Q: What does DFT (PBE) give for Ba1 Ca1 Hf1 O6 Zr1 (space group No. 47)?
A: The volume is 14 Å³/atom.

Q: What does DFT-LDA give for Ge1 Sc2 Te4 (space group No. 166)?
A: The volume is 28 Å³/atom.

Q: What does DFT (PBEsol) give for CoCuSi2 (space group Pmc21) (-1% biaxial strain in the (001) plane)?
A: The volume is 12 Å³/atom.

Task: estimate the DFT (PBE) result for Ca2AuN (space group Fm-3m) (at 10 GPa).
Answer: volume 17 Å³/atom
Measurements on Ca2AuN (Cmcm) at ambient pressure find a volume of 19.89 Å³/atom (diffraction).

Q: What does DFT (PBEsol) give for wurtzite AlN (space group P63mc) (+0.75% uniaxial strain along [11-20])?
A: The volume is 10 Å³/atom.
In experiments on unstrained AlN (P63mc), the volume is 10.43 Å³/atom (diffraction).

Task: estimate the DFT (PBE) result for L10 PtZn (space group P4/mmm) (-1.2% biaxial strain in the (001) plane).
Answer: volume 15 Å³/atom
Experimentally, unstrained PtZn (P4/mmm) has a volume of 14.40 Å³/atom (diffraction).

Task: estimate the DFT (PBEsol) result for La1 Zn2 (space group No. 74) (+1.6% biaxial strain in the (001) plane).
Answer: volume 21 Å³/atom
In experiments on unstrained La1 Zn2 (Imma), the volume is 23.00 Å³/atom (diffraction).

Task: estimate the DFT (PBE) result for HfTiB2 (space group P21/m) (+1% biaxial strain in the (001) plane).
Answer: volume 12 Å³/atom

Q: What does DFT (PBE) give for lead metaantimonate (space group No. 162)?
A: The volume is 15 Å³/atom.
When it is measured, the volume is 14.54 Å³/atom (diffraction).

Task: estimate the PBEsol+D3 result for sodium metasilicate (space group No. 36) (+1.2% biaxial strain in the (010) plane).
Answer: volume 13 Å³/atom
In experiments on unstrained Na2SiO3 (Cmc21), the volume is 12.58 Å³/atom (diffraction).

Task: estimate the revPBE+D3(BJ) result for Ge1 O8 Si2 Sn1 (space group No. 47) (+1% uniaxial strain along [010]).
Answer: volume 9 Å³/atom

Q: What does PBE+D3(BJ) give for Ga5 In3 Se7 Te1 (space group No. 8) (+0.8% biaxial strain in the (100) plane)?
A: The volume is 27 Å³/atom.